a ZrTa2Si2(100) slab (space group P4/mbm, No. 127) (film 10.3 angstroms in thickness) was studied in HSE06, where its calculated band gap equals 0.0 eV.
Within r2SCAN, substitutional Al on the Zn site (site 1 of 3) in Mg3Zn3S4Se2 (space group Cm, No. 8) (11.1% Al-doped) is found to have a lattice constant a of 14.60 Å, a lattice constant b of 4.037 Å, a lattice constant c of 9.416 Å, a mean distance from the doped site to its 4 nearest neighbours of 2.343 Å and a change in volume per atom of 0.732 %.
an AuCuSn3(100) slab (space group P-1, No. 2) (film 7.7 angstroms in thickness) was studied in PBEsol, where its mean distance to the nearest neighbour equals 2.628 Å, its distance between the film's outermost nuclei equals 6.794 Å and its shortest distance between two atoms equals 2.504 Å.
Within PBEsol+DMFT, TaFeAs (space group P-62m, No. 189) is found to have a largest lasting moment of a d shell in the paramagnet of 0.546 μB, a largest instantaneous moment of a d shell of 1.797 μB and a mass enhancement of the quasiparticles of 1.714.
Within HSE06, a neutral In-site vacancy (site 1 of 2) in InGaN2 (space group Cc, No. 9) (32-site supercell) is found to have a calculated widest gap near the Fermi level of 0.759 eV, a calculated gap between filled and empty levels of 0.759 eV, a net spin moment of the cell of 3 μB and a largest spin moment on one atom of 0.701 μB. Measurements on In0.5Ga0.5N (alloy, wurtzite, P63mc) find a band gap of 1.75 eV (film, 295 K, optical absorption).
Within PET-MAD-S 1.6 (machine-learned potential), RuIr (space group I41/amd) is found to have a volume of 14 Å³/atom.
The (001) surface of WCr (space group Imma) (17.0 Å film) was studied in PBEsol+DMFT, where its largest lasting moment of a d shell in the paramagnet equals 0.363 μB, its largest instantaneous moment of a d shell equals 2.018 μB and its mass enhancement of the quasiparticles equals 1.200.
Within SevenNet-l3i5 (machine-learned potential), a neutral P-site vacancy in Y8GeP3S4 (space group R-3m, No. 166) (32-atom simulation cell, with respect to the elemental phases) is found to have a formation energy of 3.9 eV.
Within PBEsol, substitutional P on the Se site in CdInAlSe4 (space group I-4, No. 82) (1 out of 20) is found to have a net spin moment of the cell of 1 μB and a largest spin moment on one atom of 0.405 μB.
Within LDA, P substituting for Se (site 2 of 3) in La3MnGaSe7 (space group P63) (1 in 28) (remark: not the ground state; doubtful: it includes the strain energy of another functional's geometry) is found to have a substitution energy of 2.0 eV.
Within r2SCAN+SOC, a BaPt3As(100) slab (space group Cmcm, No. 63) (film 12.7 angstroms in thickness) is found to have a density of states within about 0.2 eV of the Fermi level of 0.337 states/eV per atom.
Within PBEsol, a Mg2CdTe3(010) slab (space group Cc, No. 9) (film 6.8 angstroms in thickness) is found to have a surface energy of 0.3 J/m2.
Within PBEsol, substitutional Pt on the Cu site in Cu2In2Sb (space group C2/m, No. 12) (1 out of 12) (remark: doubtful: it relaxed to a cell whose proportions differ from the given one's by over 8%) is found to have a substitution energy of -1.0 eV.
a MgCd4S5(100) slab (space group I-4m2, No. 119) (film 8.2 angstroms in thickness) was studied in rSCAN, where its electron affinity equals 4.1 eV.
Within rVV10, a sheet of NbMoS3Se (space group Pm) (1 layer) is found to have a calculated band gap of 0.0 eV.
The (010) surface of CdHg2Zn2Te5 (space group R3m) (6.7 Å film) was studied in HSE06, where its mean distance to the nearest neighbour equals 2.690 Å, its distance between the film's outermost nuclei equals 5.069 Å and its shortest distance between two atoms equals 2.599 Å.
Within HISS, the (100) surface of YInO3 (space group Pnma) (8.7 Å film) is found to have an electron affinity of 3.2 eV.
a Pt6Cu5Al(010) slab (space group Cmmm, No. 65) (film 11.7 angstroms in thickness) was studied in LDA (remark: doubtful: it includes the strain energy of another functional's geometry), where its surface energy equals 2.5 J/m2.
Substitutional Re on the Mo site (6-fold site) in Mo3C2Si (space group P6_3/mmc, No. 194) (1 out of 24) was studied in r2SCAN+SOC, where its density of states within about 0.4 eV of the Fermi level equals 0.660 states/eV per atom.
Within r2SCAN+SOC, LaAgCu (space group C2/m, No. 12) (remark: doubtful: it includes the strain energy of another functional's geometry) is found to have a formation energy of -0.2 eV/atom.
Within r2SCAN, a Ti2Ni3Cu3(10-10) slab (space group R32, No. 155) (film 9.8 angstroms in thickness) is found to have a work function of 4.3 eV.
Within TM, an InSeO3F(010) slab (space group P2_1/m, No. 11) (film 10.2 angstroms in thickness) (remark: doubtful: it includes the strain energy of another functional's geometry) is found to have a surface energy of 0.4 J/m2.
Within PET-MAD-S 1.6 (machine-learned potential), Ag3Al4 (space group R-3m, No. 166) is found to have a volume of 16 Å³/atom.
Substitutional Sb on the Se site in Cs2SeF2Cl4 (space group I4/mmm, No. 139) (1 out of 4) was studied in DD-PBE0 (remark: doubtful), where its calculated widest gap near the Fermi level equals 2.614 eV.
Neutral antisite Fe on the Co sublattice in TiFeCoGa (space group F-43m, No. 216) (32-atom simulation cell, with respect to the elemental phases) was studied in LDA (remark: doubtful: it includes the strain energy of another functional's geometry), where its formation energy equals 0.2 eV.
Within mBEEF, an ultrathin sheet of ZrBrCl (space group P2_1/m, No. 11) (2-layer) is found to have an ionization energy of 4.8 eV.
Substitutional Cl on the F site in MgTl2MnF6 (space group Fm-3m, No. 225) (1 out of 18) was studied in vdW-DF2, where its net spin moment of the cell equals 15 μB and its largest spin moment on one atom equals 4.633 μB.
Within r2SCAN, Cs2TlSb (space group Imm2) is found to have a lattice constant a of 4.656 Å, a lattice constant b of 6.361 Å and a lattice constant c of 12.39 Å.
δ-WN (space group P-6m2) was studied in PET-MAD-S 1.6 (machine-learned potential), where its elastic constant C44 equals 92.52 GPa, its Poisson's ratio (Hill average) equals 0.329, its longitudinal speed of sound in a polycrystal equals 5.713 km/s, its transverse speed of sound in a polycrystal equals 2.881 km/s and its elastic Debye temperature equals 444.5 K.
Within MACE-MPA-0 (machine-learned potential), Ag2Cu2Cd2SnGeSe8 (space group C2, No. 5) is found to have a bulk modulus of 46 GPa.
Within r2SCAN, a Fe4Pt3Pd2(100) slab (space group C2/m, No. 12) (film 8.0 angstroms in thickness) is found to have a surface energy of 2.0 J/m2.
RbKSe5 (space group Cm) was studied in PET-OMat-S (machine-learned potential), where its bulk modulus equals 13 GPa.